Computed values

PW91 predicts that TaC (P-62m) (remark: doubtful: it includes the strain energy of another functional's geometry) has a formation energy of -0.16 eV per atom. In experiments on TaC (Fm-3m), the formation enthalpy is -144.1 kJ/mol (compiled thermochemical value).

PBE gives AlMoN2 (P-3m1, no. 164) a formation energy of -0.68 eV per atom.